Simulation summary

Crystal  Space group  Case  Method  Result  observed
cesium gadolinium zinc telluride CsGdZnTe3  #63  -  GGA-PBE  E_f -1.13 eV/atom  -
Na2SbAsSe4  #1  -  HSE  calculated energy band gap 1.63 eV  -
Ag2BaGeS4  I-42m  -  r²SCAN  D_calc 4.85 g/cm³; E_hull (compound itself excluded from the hull) -33 meV atom⁻¹  density = 4.93 g/cm³ (tetragonal, calculated from X-ray cell)
half-Heusler LiZnAs  F-43m  -  r²SCAN  cell volume per atom 17.2 Å3/atom  -
magnesium actinium zirconium oxide MgAc2ZrO6  #148  -  r²SCAN  net magnetic moment μ 0.00 μ_B/atom  -
barium chlorofluoride  #216  -  DD-r2SCANH with spin-orbit coupling  calculated energy band gap 9.80 eV  -
intermetallic OsPdPt7Pb  #139  -  r²SCAN  net magnetic moment μ 0.00 μ_B/atom  -
Rb5CuO2S  P4/mmm  -  r2SCAN+rVV10  shear modulus of elasticity 11 GPa; elastic modulus (E) 28 GPa  -
LiAgIn2Te4  P2221  -  r²SCAN  net magnetic moment μ 0.00 μ_B/atom  -
intermetallic Mn2CoGa  #216  transition: Curie  PBE linear response  Weiss temperature from linear-response exchange parameters -1305 K; magnon bandwidth from linear-response theory 636 meV; Dsw (linear response) 735 meV Å²  -
RbHfF5  P4/mmm  -  r²SCAN  E_f -3.79 eV/atom  -
2H-CdI2  P-3m1  -  HSE06+D3  net magnetic moment μ 0.00 μ_B/atom  -
dimagnesium silicate  #164  -  r²SCAN  D_calc 3.20 g/cm³; E_hull (compound itself excluded from the hull) 66 meV atom⁻¹; E_coh per atom 5.79 eV/atom  Mg2SiO4 (olivine, Pnma): density = 3.2136 g/cm³ (298 K, X-ray diffraction)
ThMo6As2S6  #148  -  r²SCAN  net magnetic moment μ 0.00 μ_B/atom  -
sodium iridium oxide Na2IrO4  #55  -  r²SCAN  calculated energy band gap 0.00 eV  -
Gd5H7S4  #160  -  GGA-PBE  largest local moment 6.76 μ_B; Js 0.00 T; energy gain of the FM state over the most stable alternative spin configuration -4 meV per magnetic atom  -
MgMn2TiO6  R3  -  r2SCAN+U  net magnetic moment μ 0.80 μ_B/atom  -
Cs2LiCo(CN)6  #225  -  r2SCAN+rVV10  cell volume per atom 17.4 Å3/atom  -
cobalt iron oxide CoFe3O6  #146  -  GGA-PBE  E_f -1.18 eV/atom  -
MgZrGe  I4/mmm  -  GGA-PBE  E_f -0.54 eV/atom  -
intermetallic Ti3Pt2Be  #11  -  r2SCAN+rVV10  net magnetic moment μ 0.00 μ_B/atom  -
cesium platinum arsenide Cs2PtAs2  #63  -  HSE  calculated energy band gap 1.40 eV  -
manganese iron boride MnFe3B  #59  -  r²SCAN  largest local moment 2.83 μ_B; Js 2.23 T; magnitude of the spin polarisation of the Fermi-level density of states 37 %; energy gain of the FM state over the most stable alternative spin configuration 5 meV per magnetic atom  -
silver fluoride Ag3F2  #193  -  HSE  E_f -0.84 eV/atom  -
tungsten cobalt boride WCoB  #189  spin polarization neglected  r²SCAN  bulk elastic modulus 350 GPa  -
ferric fluoride  #140  -  r2SCAN+U  largest local moment 4.08 μ_B; Js 0.00 T; energy gain of the FM state over the most stable alternative spin configuration -162 meV per magnetic atom  FeF3 (Fd-3m): ordered moment = 3.32 μB (for Fe, by neutron scattering); FeF3 (R-3c): saturation magnetisation = 0.00402 T (300 K, weak ferromagnetic moment)
vanadium ruthenium boride V2RuB2  #127  -  r²SCAN  E_f -0.67 eV/atom  -
nickel tungsten oxide NiW2O6  #136  -  r²SCAN  calculated energy band gap 0.43 eV  -
chromium vanadium oxide Cr2V5O8  #12  -  r2SCAN+U  D_calc 5.19 g/cm³; E_hull (compound itself excluded from the hull) 33 meV atom⁻¹  -
K2VBr2F4  #139  -  r²SCAN  cell volume per atom 22.3 Å3/atom  -
Hg4AsCl4  C2/m  -  HSE  calculated energy band gap 0.95 eV  -
TlCu2GaSe4  I-42m  -  HSE  cell volume per atom 23.9 Å3/atom  -